Calculations on zinc silicon nitride in #160 with GGA-PBE yield a calculated minimum direct band gap of 0.743 eV.
Calculations on ZrTaF6 in I4/mmm with MACE-MPA-0 (machine-learned potential) yield a Γ-point frequency of the computational cell's topmost phonon branch of 367.3 cm-1.
Calculations on Al$_{5}$P$_{3}$As$_{2}$ in #119 with PET-OMAD-S+D3(BJ) (machine-learned potential) yield an E$_{f}$ of -0.45 eV per atom.
Calculations on W3O8 in Cmmm (-1.5% biaxial strain in the (001) plane) with GGA-PBE yield a mean density of states in a window of roughly ±0.4 eV centred on E$_{F}$ of 0.306 states/eV per atom, an E$_{strain}$ of 12.30 meV per atom and a mean in-plane stress σ$_{∥}$ (positive = tensile) of -11.41 GPa.
Calculations on MnGa$_{4}$ in #229 ((001) in-plane biaxial strain of -1.2%) with GGA-PBE yield a maximum spin magnetic moment on a single atom of 1.331 μ_B. Measurements on MnGa4 (Im-3m) find an ordered moment of 0.8 μB (for Mn, at 1.5 K, by neutron powder diffraction, on a polycrystal).
Calculations on Ag$_{2}$InAlO$_{4}$ in #1 with SevenNet-l3i5 (machine-learned potential) yield an E$_{f}$ of -1.46 eV per atom.
With SevenNet-l3i5 (machine-learned potential), we obtain for MgZnO$_{2}$ in #115 an E$_{f}$ of -2.02 eV per atom.
Calculations on Zr$_{2}$CN in #59 with GGA-PBEsol yield an atomic volume of 12.3 Å³/atom.
Calculations on HfW$_{5}$N$_{6}$ in #162 with GGA-PBE yield an E$_{f}$ of -0.37 eV per atom.
Calculations on NbCoAl$_{2}$ in #123 (in the ferromagnetic phase) with GGA-PBEsol yield an E$_{f}$ of -0.31 eV per atom.
With SevenNet-l3i5 (machine-learned potential), we obtain for Cd$_{2}$SO$_{4}$ in #13 (remark: doubtful: it relaxed to a cell whose proportions differ from the given one's by over 8%) an atomic volume of 18.4 Å³/atom.
Calculations on zinc-blende GaAs in F-43m (-2.4% biaxial strain in the (001) plane, other dimensions held) with GW (G0W0 from PBE) yield a calculated E$_{g}$ of 0.96 eV. Experiment gives unstrained GaAs (sphalerite, F-43m) a band gap of 1.42 eV (298 K).
With LAK, we obtain for InSc$_{2}$AlO$_{6}$ in #146 ((0001) in-plane biaxial strain of +0.5%) (remark: doubtful: it includes the strain energy of another functional's geometry) an E$_{strain}$ of -4.973 meV per atom.
With GGA-PBEsol, we obtain for orthorhombic Cu2GeSe3 in Imm2 a cell length a of 3.987 Å, a b of 11.68 Å, a lattice parameter c of 5.488 Å, a volumetric mass density of 5.674 g/cc and an avg. NN distance r$_{NN}$ of 2.378 Å. When Cu2GeSe3 (Imm2) is measured, a = 5.55 Å (on the paper's own axes) and the density is 5.57 g/cm³.
With GGA-PBE, we obtain for InGaPAs in #24 (-0.5% uniaxial strain parallel to [010]) (remark: doubtful: the gap is so narrow that the bands may be inverted) a hole effective mass (harmonic mean over directions) of 0.051 mₑ.
Calculations on SnSi$_{4}$C$_{5}$ in #119 with PET-OMAD-S (machine-learned potential) yield an E$_{f}$ of 0.00 eV per atom.